Calculated properties

| Compound | Space group | Case | Functional | Remark | Result | lab value |
|---|---|---|---|---|---|---|
| Pd6PbSb | P4/mmm | - | HSE | - | electronic density of states near the Fermi level (within about 0.2 eV) 0.304 states/eV per atom | - |
| Os2Ir | C2/m | on the lattice of Fe2Ir | GGA-PBEsol | doubtful: a control may not isolate what it is meant to, or may not be quite as described | electronic density of states near the Fermi level (within about 0.2 eV) 0.693 states/eV per atom | - |
| Nb6Pd3Au | Amm2 | - | GGA-PBEsol | doubtful | electronic density of states near the Fermi level (within about 0.2 eV) 0.821 states/eV per atom | - |
| rhombohedral ordered CoGa₀.₇₅Al₀.₂₅ | R-3m, no. 166 | 4.5 GPa | HSE | - | electronic density of states near the Fermi level (within about 0.2 eV) 0.245 states/eV per atom | - |
| HfCuF6 | R-3m | on the lattice of HfAgF6 | r²SCAN | - | electronic density of states near the Fermi level (within about 0.2 eV) 0.523 states/eV per atom; spin polarization ratio near the Fermi energy -100 %; largest local magnetic moment (spin contribution) 0.814 Bohr magnetons | - |
| tetragonal Fe₂CoAlC | P4/mmm, no. 123 | 6 GPa | rev-vdW-DF2+SOC | - | electronic density of states near the Fermi level (within about 0.2 eV) 0.947 states/eV per atom; largest local magnetic moment (spin contribution) 0.326 Bohr magnetons; largest magnitude of the atomic orbital moment μL 0.005 Bohr magnetons | - |
| hexagonal CoNi₃Si₂ | P-6m2, no. 187 | - | HSE | - | electronic density of states near the Fermi level (within about 0.2 eV) 0.374 states/eV per atom | - |
| tetragonal Ca₃Ag₂Ga | P4/mmm, no. 123 | biaxially strained by -1% in the (100) plane | OFR2 | - | electronic density of states near the Fermi level (within about 0.2 eV) 0.602 states/eV per atom | - |
| monoclinic Ir₂NiCu₂Al₅ | Cm, no. 8 | - | DFT-LDA | - | electronic density of states near the Fermi level (within about 0.2 eV) 0.403 states/eV per atom | - |
| rhombohedral Ti₃NbC₂N₂ | R-3m, no. 166 | - | WC | - | electronic density of states near the Fermi level (within about 0.2 eV) 0.376 states/eV per atom | - |
| rhombohedral Cr₂Se₃ | - | biaxially strained by -3% in the (0001) plane | r²SCAN | - | electronic density of states near the Fermi level (within about 0.2 eV) 0.072 states/eV per atom; spin polarization ratio near the Fermi energy 93.10 %; largest local magnetic moment (spin contribution) 3.186 Bohr magnetons | unstrained Cr2Se3 (R-3): ordered moment 2.6 μB (for Cr, 6.5 K, quoted from the magnetic structure study of Adachi et al.) |
| hexagonal Nb₄Ag₃ | P6/mmm, no. 191 | - | r²SCAN+D3(BJ)-ATM | - | electronic density of states near the Fermi level (within about 0.2 eV) 0.894 states/eV per atom | - |
| Co2Ag3Al2 | C2/m | -2.4% biaxial strain in the (001) plane, other dimensions held | r²SCAN | - | electronic density of states near the Fermi level (within about 0.2 eV) 0.514 states/eV per atom; E(ε) − E(0) 17.42 meV per atom; ⟨σ∥⟩ (tension positive) -8.612 GPa | - |
| Ni2CuGa | P4/mmm | - | GGA-PBEsol | - | electronic density of states near the Fermi level (within about 0.2 eV) 0.305 states/eV per atom; Hill-averaged shear modulus GH 84.30 GPa; Hill-averaged Young's modulus 220.6 GPa; C11 277.0 GPa; C12 130.5 GPa; C13 167.7 GPa | - |
| cubic LuPd₂Sb | Fm-3m, no. 225 | - | sX-LDA | - | electronic density of states near the Fermi level (within about 0.2 eV) 0.166 states/eV per atom; mean magnitude of the group velocity on the Fermi surface 7.150 10⁵ m/s | - |
| bcc Fe | Im-3m | - | r²SCAN | - | electronic density of states near the Fermi level (within about 0.2 eV) 0.624 states/eV per atom; mean magnitude of the group velocity on the Fermi surface 5.131 10⁵ m/s; spin polarization ratio near the Fermi energy -64.34 %; largest local magnetic moment (spin contribution) 2.810 Bohr magnetons | ordered moment 2.18 μB (for Fe, spin moment, 3d plus 4s, neutron diffraction) |
| monoclinic KZr₃O₆ | Cm, no. 8 | - | GGA-PBEsol | - | electronic density of states near the Fermi level (within about 0.2 eV) 0.452 states/eV per atom | - |
| tetragonal Au₂CuGa | P4/mmm, no. 123 | in the Pt₂CuGa lattice | WC | - | electronic density of states near the Fermi level (within about 0.2 eV) 0.280 states/eV per atom; mean magnitude of the group velocity on the Fermi surface 11.08 10⁵ m/s | - |
| rhombohedral Au₂AgSn₄ | R-3m, no. 166 | 1.5 GPa | r²SCAN | - | electronic density of states near the Fermi level (within about 0.2 eV) 0.377 states/eV per atom | - |
| trigonal HfTiVTe₆ | P3m1, no. 156 | biaxially strained by -0.8% in the (0001) plane | TM | - | electronic density of states near the Fermi level (within about 0.2 eV) 0.546 states/eV per atom; spin polarization ratio near the Fermi energy 41.82 %; largest local magnetic moment (spin contribution) 1.441 Bohr magnetons | - |
| monoclinic HgPbMg₂Te₄ | C2/m, no. 12 | - | r²SCAN | - | electronic density of states near the Fermi level (within about 0.2 eV) 0.192 states/eV per atom | - |
| tetragonal TaRu₅Si₄ | P4/mmm, no. 123 | - | HSE | - | electronic density of states near the Fermi level (within about 0.2 eV) 0.296 states/eV per atom | - |
| TaTi2Se6 | C2/m | -3.6% biaxial strain in the (001) plane, other dimensions held | HSE06+D3(BJ) | - | electronic density of states near the Fermi level (within about 0.2 eV) 0.284 states/eV per atom; E(ε) − E(0) 23.16 meV per atom; ⟨σ∥⟩ (tension positive) -5.456 GPa | - |
| trigonal Au₄Ga₃Bi₃ | P3m1, no. 156 | biaxially strained by +0.5% in the (0001) plane | r²SCAN+SOC | - | electronic density of states near the Fermi level (within about 0.2 eV) 0.390 states/eV per atom | - |